Computed values

When Ni₂PtPdCo₂ (space group P3m1, No. 156) (+1.6% uniaxial strain along [0001]) is calculated with DFT (PBEsol), the magnetization M is 0.9 μ_B/atom. Measurements on Cd0.5Zn0.5S0.5Se0.5 (wurtzite, P63mc) find a band gap of 2.43 eV (film, 300 K, optical transmission). We ran HSE06@PBE on CdZnSSe (space group P3m1) (-3% biaxial strain in the (0001) plane) and found that its theoretical minimum vertical band gap is 1.134 eV. When Al2CTe (space group R3m) (-1% uniaxial strain along [1-100]) is calculated with DFT (PBEsol), the unit-cell edge length c is 20.05 Å, the theoretical density is 4.266 g/cc, the average nearest-neighbor distance is 2.138 Å, the smallest first-neighbour distance of aluminum is 1.934 Å, the longest Al bond length in the first coordination shell is 2.105 Å and the average transverse strain is 0.212 %. When cinnabar-type HgTe (space group P3₁21, No. 152) is calculated with DFT (PBEsol) (remark: doubtful), the density of electronic states g(E) within roughly 0.2 eV on either side of the Fermi level is 0.502 states/eV per atom. We ran DFT (PBEsol) on Li6NbAsO8 (space group P2) (+3% uniaxial strain along [010]) and found that its theoretical band-gap energy is 3.2 eV. When GaInO₃ (space group R3c, No. 161) is calculated with DFT (PBE) (remark: without LO-TO splitting), the top zone-centre optical mode is 604 cm^-1. We ran PET-OMat-S (machine-learned potential) on MoNbTa₂C₄ (space group R3m, No. 160) (remark: without LO-TO splitting) and found that its top zone-centre optical mode is 650 cm^-1. When GaP0.5As0.5 (alloy, F-43m) is measured, the smallest direct gap is 2.04 eV (polycrystal, 1e+17 carriers per cm³, 300 K, electroreflectance). When Ga2PAs (space group Pmn21) (+1% biaxial strain in the (001) plane) is calculated with HSE06@PBE, the theoretical minimum vertical band gap is 1.774 eV. When Re₄S₃Se₃Te₂ (space group P3m1, No. 156) is calculated with DFT-LDA, the magnetization M is 0.0 μ_B/atom. We ran DFT (PBE) on V₂PBr (space group Amm2, No. 38) (at 2.5 GPa) and found that its magnetization M is 0.2 μ_B/atom. Experiment gives AlN (F-43m) a smallest direct gap of 5.93 eV (film, spectroscopic ellipsometry). When layered hexagonal AlN (space group P6₃/mmc, No. 194) (+0.75% biaxial strain in the (10-10) plane) is calculated with HSE06@PBE, the theoretical minimum vertical band gap is 4.426 eV. When GeSi₄C₄Sn (space group P3m1, No. 156) (at 2 GPa) is calculated with rev-vdW-DF2, the unit-cell edge length a is 3.080 Å, the unit-cell edge length c is 15.91 Å, the theoretical density is 4.470 g/cc, the average nearest-neighbor distance is 1.979 Å, the smallest first-neighbour distance of germanium is 2.491 Å and the longest Ge bond length in the first coordination shell is 2.491 Å. When HfTi4Se10 (space group P-3m1) (+2.4% biaxial strain in the (0001) plane, other dimensions held) is calculated with optB88-vdW, the theoretical band-gap energy is 0.0 eV. We ran SevenNet-0 (machine-learned potential) on Cd₆S₅Se (space group P3m1, No. 156) and found that its isotropic shear modulus μ (Hill approximation) is 11.99 GPa, its polycrystalline Young's modulus (Hill) is 33.24 GPa, its C11 is 63.61 GPa, its C12 is 42.81 GPa, its C13 is 36.24 GPa and its C33 is 80.04 GPa. When GaInP₂ (space group P3m1, No. 156) is calculated with DFT (PBE), the lowest zone-center optical phonon frequency (negative if imaginary) is 61.45 cm^-1. When c-BN (+2% biaxial strain in the (001) plane) is calculated with CHGNet 0.3.0 (machine-learned potential), the lowest zone-center optical phonon frequency (negative if imaginary) is 733.3 cm^-1.